Q: What does PBE give for the scandium bismuth aluminum oxide ScBiAl₂O₆ (space group R3, No. 146) (-0.8% uniaxial deformation along [0001])?
A: The length of lattice vector a is 5.279 Å, the c lattice constant is 13.26 Å, the crystallographic density D_x is 6.286 g/cm³, the average nearest-neighbor distance is 1.971 Å, the shortest Al–X distance (X in the first shell) is 1.886 Å and the largest Al–ligand distance in the first coordination shell is 1.996 Å.

Task: estimate the PBE result for the cobalt platinum nickel silicide CoPtNi₂Si₄ (space group P2₁/m, No. 11).
Answer: formation energy from the elements -0.56 eV per atom

Task: estimate the PBE result for CHfNTi (space group P4/mmm, No. 123).
Answer: formation energy from the elements -1.37 eV per atom

Task: estimate the PBEsol result for the hafnium tin oxide HfSnO₄ (space group P2₁/c, No. 14).
Answer: mean atomic volume 12.3 Å³/atom

Task: estimate the LDA result for the iridium platinum oxide IrPtO₄ (space group P-3m1, No. 164) (remark: doubtful: it includes the strain energy of another functional's geometry).
Answer: formation energy from the elements -0.79 eV per atom

Experiment gives InP (F-43m) a highest zone-centre phonon of 302 cm⁻¹ (zinc blende, confocal micro-Raman).
Task: estimate the GFN1-xTB (tight binding) result for indium(III) phosphide (remark: without LO-TO splitting).
Answer: highest optical phonon frequency at Γ 333 cm⁻¹

As measured, CaV2O6 (C2/m) has a bulk modulus of 49.1 GPa (powder, high-pressure synchrotron X-ray diffraction).
Q: What does SevenNet-0 (machine-learned potential) give for calcium metavanadate (space group Fm-3m, No. 225) (with the lattice vectors of CaTa₂O₆)?
A: The bulk elastic modulus is 96 GPa.

Task: estimate the PBE result for the palladium nickel silicide PdNiSi (space group F-43m, No. 216).
Answer: mean atomic volume 14.7 Å³/atom

Q: What does PW91 give for Ga3Al5As8 (space group P3m1) (P3m1 order with 12% unlike pairs) (remark: doubtful: it includes the strain energy of another functional's geometry)?
A: The formation energy from the elements is -0.46 eV per atom.

Q: What does PET-OMat-S (machine-learned potential) give for Cu2PtWO6 (space group R-3)?
A: The lowest optical phonon frequency at Γ (imaginary shown as negative) is 80.88 cm⁻¹.

Q: What does PET-OMAD-S (machine-learned potential) give for ordered CdS₀.₇₅Se₀.₂₅ (space group C2/m, No. 12) (-1.5% biaxial strain parallel to (001))?
A: The E_strained − E_unstrained is 3.940 meV per atom and the avg. in-plane stress (+ = tension) is -2.106 GPa.

Q: What does AM05 give for HfZr3O8 (space group P-4m2) (+2.4% uniaxial strain along [110])?
A: The average electron effective mass is 0.79 m0.

Task: estimate the PBEsol result for the tantalum chromium carbide Ta₂CrC₃ (space group Immm, No. 71) (under biaxial strain of +2% in the (001) plane, other dimensions fixed).
Answer: average DOS within approximately ±0.2 eV of the Fermi level 0.347 states/eV per atom, spin polarization ratio near the Fermi energy 12.98 %, largest local magnetic moment (spin contribution) 2.150 μ_B, E_strained − E_unstrained 18.42 meV per atom and avg. in-plane stress (+ = tension) 13.86 GPa

Q: What does PBE give for the niobium aluminum boride NbAlB₄ (space group Pmmm, No. 47)?
A: The largest B–ligand distance in the first coordination shell is 1.804 Å.

Q: What does PBE give for the barium zirconium titanium oxide Ba₃ZrTi₂O₉ (space group Cmmm, No. 65) (-0.8% uniaxial deformation along [100])?
A: The largest O–ligand distance in the first coordination shell is 2.120 Å and the average strain perpendicular to the loading direction is 0.187 %.

Task: estimate the PBEsol result for ordered Sc₀.₅In₀.₅N (space group R-3m, No. 166) (remark: doubtful: it includes the strain energy of another functional's geometry).
Answer: formation energy from the elements -0.95 eV per atom